Simulation summary

DFT-LDA run on SnSeS, freestanding sheet, isotropic in-plane strain of +0.75% finished: energy difference ΔE with respect to the unstrained lattice = 1.530 meV/atom, average in-plane stress (tensile positive) = 0.714 N/m
GGA-PBE run on AgSb2Au (space group Cmmm, no. 65), under an applied pressure of 1.5 GPa finished: atomic volume = 23.2 Å³ per atom
Tersoff (force field) run on Ge3Si (space group P3m1, no. 156), (0001)-plane biaxial strain: -1.5% finished: atomic volume = 21.4 Å³ per atom
GGA-PBE run on Al2Co6Mn3Sb (space group P-3m1, no. 164) finished: crystal density = 7.852 g/cm³, average nearest-neighbor distance = 2.460 Å, a = 4.100 Å, unit-cell parameter c = 10.09 Å, average distance from the Al site to its 8 nearest neighbors = 2.498 Å
GGA-PBE run on Mn3Fe2Ni5 (space group P4/mmm) finished: net magnetic moment μ = 2.02 μ_B/atom
vdW-DF-cx+U run on Zn2Cd4S5Te (space group P3m1, no. 156) finished: electron effective mass m* = 0.11 m_e
GGA-PBE run on SnGe2Si3N8 (space group Pm, no. 6), +2% uniaxial strain parallel to [010] finished: a = 7.831 Å, lattice constant b = 3.129 Å, unit-cell parameter c = 7.977 Å, crystal density = 4.432 g/cm³, average nearest-neighbor distance = 1.797 Å, d_min(Sn–first shell) = 1.981 Å
GGA-PBE run on Ba3SrHf2O8 (space group Amm2) (remark: doubtful: it includes the strain energy of another functional's geometry) finished: formation energy from the elements = -3.09 eV per atom
GGA-PBE run on 4H-Ag (space group P63/mmc) (remark: doubtful) finished: average electron speed at the Fermi level = 13.06 10⁵ m/s
PBE+D3(BJ) run on PtTaSe2Te2 (space group P2/m, no. 10) finished: average distance from the Ta site to its 6 nearest neighbors = 2.722 Å
GGA-PBE run on Cr12B3As2P4 (space group Pm, no. 6) finished: net magnetic moment μ = 0.40 μ_B/atom
GGA-PBEsol run on Ga4Cu4NiIr (space group P4mm, no. 99), -1.5% uniaxial strain parallel to [001] finished: a = 3.060 Å, unit-cell parameter c = 13.69 Å, crystal density = 10.16 g/cm³, average nearest-neighbor distance = 2.533 Å, d_min(Ga–first shell) = 2.498 Å, longest Ga bond length in the first coordination shell = 3.060 Å
DFT-LDA run on CuAgS (space group Cmcm, no. 63) (remark: doubtful: it relaxed to a cell whose proportions differ from the given one's by over 8%) finished: atomic volume = 16.4 Å³ per atom [measured: volume 18.00 Å³/atom (diffraction)]
rev-vdW-DF2 run on PbGe2ZrTe5 (space group P3m1, no. 156) finished: computed band-gap energy = 0.00 eV
PBE0@PBE run on Zr7As4O8 (space group P-1, no. 2) finished: computed minimum direct band gap = 1.872 eV
rSCAN run on CdMnSe2 (space group P3m1), on the lattice of CdZnSe2 finished: net magnetic moment μ = 1.25 μ_B/atom
AM05 run on Zr3HfO8 (space group P-4m2, no. 115), (100)-plane biaxial strain: +1.5% finished: energy difference ΔE with respect to the unstrained lattice = 4.114 meV/atom, half-trace of the in-plane stress tensor (compression negative) = 3.782 GPa
r²SCAN run on B2 BePd (space group Pm-3m) finished: density of states N(E) averaged over approximately EF ± 0.2 eV = 0.388 states/eV per atom, average electron speed at the Fermi level = 5.970 10⁵ m/s
GGA-PBE run on VBGe2 (space group R3m, no. 160) finished: density of states N(E) averaged over approximately EF ± 0.2 eV = 0.798 states/eV per atom, average electron speed at the Fermi level = 2.852 10⁵ m/s, spin polarisation of the electronic states near the Fermi level = 21.89 %, highest spin magnetic moment among all atomic sites = 2.348 μB
GGA-PBE run on HfSi5N8 (space group Pm) finished: average distance from the Hf site to its 4 nearest neighbors = 1.985 Å
GGA-PBEsol run on GaTe, freestanding sheet finished: ionization energy = 5.34 eV
GGA-PBE run on Cu3AgPt2 (space group Pm, no. 6) finished: atomic volume = 14.4 Å³ per atom
MACE-MPA-0 (machine-learned potential) run on In4P2AsSb (space group P-4m2, no. 115) finished: lowest zone-center optical phonon frequency (negative if imaginary) = 46.23 1/cm
BLYP run on K2PtCl6-type TiRb2Cl6 finished: atomic volume = 31.4 Å³ per atom [measured: volume 27.13 Å³/atom (diffraction)]
GGA-PBE run on SnGe2 (space group P-6m2), -1% biaxial strain in the (0001) plane finished: strain component in the direction normal to (0001) = 0.311 %
GGA-PBEsol run on AlFe (space group Pm-3m, no. 221) finished: elastic-constant Debye temperature TD = 624.0 K
r²SCAN run on Ga4Al2P3As3 (space group P1, no. 1) (remark: doubtful) finished: electron effective mass m* = 0.38 m_e
PET-MAD-S 1.6 (machine-learned potential) run on VTi3B4 (space group Pm, no. 6), (001)-plane biaxial strain: +2% finished: atomic volume = 10.5 Å³ per atom
r²SCAN run on Ga3InO6 (space group R-3, no. 148), ordered R-3 structure with 12% unlike-atom pairs finished: formation energy from the elements = -1.98 eV per atom
GGA-PBE run on PtVS2Se2 (space group P3m1, no. 156) finished: density of states N(E) averaged over approximately EF ± 0.4 eV = 0.449 states/eV per atom, spin polarisation of the electronic states near the Fermi level = 65.82 %, highest spin magnetic moment among all atomic sites = 1.207 μB
GGA-PBEsol run on SnBaO2S (space group P4/mmm, no. 123) (remark: doubtful) finished: density of states N(E) averaged over approximately EF ± 0.2 eV = 0.103 states/eV per atom
PBE+D3(BJ) run on trigonal Se (space group P3221), +0.5% biaxial strain in the (0001) plane finished: lowest zone-center optical phonon frequency (negative if imaginary) = 123.8 1/cm